Simulation summary

At the HSE06@PBE level, CsCl [Pm-3m] (-4.5% biaxial strain in the (110) plane) shows a calculated minimum vertical band gap of 6.281 eV. In experiments on unstrained CsCl (Pm-3m), the band gap is 8.3 eV.

According to GFN1-xTB (tight binding), Ga3AlP3As [Amm2] (-2.4% uniaxial strain parallel to [100]) has a strain energy of 4.075 meV atom⁻¹ and a uniaxial stress σ (positive in tension) of -2.484 GPa.

According to PBE+D3(BJ), cuprous aluminum chloride [P2/m] (+1.2% uniaxial strain parallel to [100]) has a calculated band gap of 1.74 eV. Experiment gives unstrained CuAlCl4 (P-42c) an optical gap of 4.39 eV (powder, diffuse reflectance).

At the GGA-PBE level, Zn2WGeO6 [R3] shows a mean atomic volume of 12.5 Å³/atom.

At the GGA-PBEsol level, full-Heusler Ni2MnSn ((111) in-plane biaxial strain of -2.25%, no out-of-plane cell relaxation) shows an electronic DOS in a window of about ±0.2 eV centered on the Fermi energy of 0.648 states/eV per atom, a mean carrier speed at the Fermi energy of 4.355 10⁵ m/s, a spin polarization ratio near the Fermi energy of -30.22 %, a largest atomic spin magnetic moment of 3.380 μ_B, a strain energy of 17.71 meV atom⁻¹ and an avg. in-plane stress (+ = tension) of -9.888 GPa.

According to LDA, YTaC2 [R-3m] has a N(EF) of 0.166 states/eV per atom and a mean carrier speed at the Fermi energy of 5.619 10⁵ m/s.

According to PET-OMAD-S (machine-learned potential), V5HfCN5 [P3m1] has a bulk modulus of 289 GPa.

According to GGA-PBEsol, rock-salt titanium monocarbide [Fm-3m] (pressure: 8 GPa) has an electronic DOS in a window of about ±0.2 eV centered on the Fermi energy of 0.150 states/eV per atom.

According to HSEsol, a sheet of SnO (+4.8% uniaxial strain along a shortest lattice vector) has a calculated minimum vertical band gap of 4.058 eV.

According to r²SCAN, Ti3SiC4 [P-43m] (cell parameters taken from Sn3SiC4) has an average nearest-neighbor distance of 2.069 Å and an average Ti-site bond length (4 nearest neighbors) of 2.137 Å.

At the SevenNet-0 (machine-learned potential) level, MgZn7O8 [P3m1] shows a mean atomic volume of 12.4 Å³/atom.

According to GLLB-SC, GeSiN2O [P2_1] ((100) in-plane biaxial strain of +3%, no out-of-plane cell relaxation) has a mh* (harmonic average over directions) of 5.537 mₑ.

At the PET-OMat-S+D3(BJ) (machine-learned potential) level, Mo4SSe4Te3 [P3m1] shows a mean atomic volume of 21.0 Å³/atom.

According to PBEsol+D3(BJ), 1T-SnSe2 [P-3m1] (-1% biaxial strain in the (0001) plane) (remark: without LO-TO splitting) has a top zone-centre optical mode of 250 1/cm.

At the GGA-PBEsol level, NiAuIn2 [P2/m] shows a minimum first-shell coordination distance d_min of In of 2.626 Å and a longest In bond length in the first coordination shell of 2.963 Å.

According to SevenNet-l3i5 (machine-learned potential), ordered Hf0.25Zr0.75Se2 [Pmmm] has a mean atomic volume of 23.6 Å³/atom.